Computed values

| Formula | Space group | Case | Theory | Result | measured |
|---|---|---|---|---|---|
| NbRu4Al3 | Cmmm | +1.6% biaxial strain in the (100) plane | DFT-HSE06 | density of states within about 0.2 eV of the Fermi level 0.260 states/eV per atom; energy relative to the unstrained cell 10.66 meV/atom; mean in-plane stress, positive in tension 7.524 GPa | - |
| H2V2O5 | C2/m | +1.2% biaxial strain in the (001) plane | DFT-r2SCAN | lattice constant a 12.12 Å; lattice constant b 2.911 Å; lattice constant c 4.829 Å; density 3.592 g/cm³; mean distance to the nearest neighbour 1.388 Å; shortest distance from O to its first shell of neighbours 1.011 Å | H2V2O5 (C2/m): a = 12.208, b = 2.997, c = 4.84 Å (nanostructure, powder X-ray diffraction, on the paper's own axes) |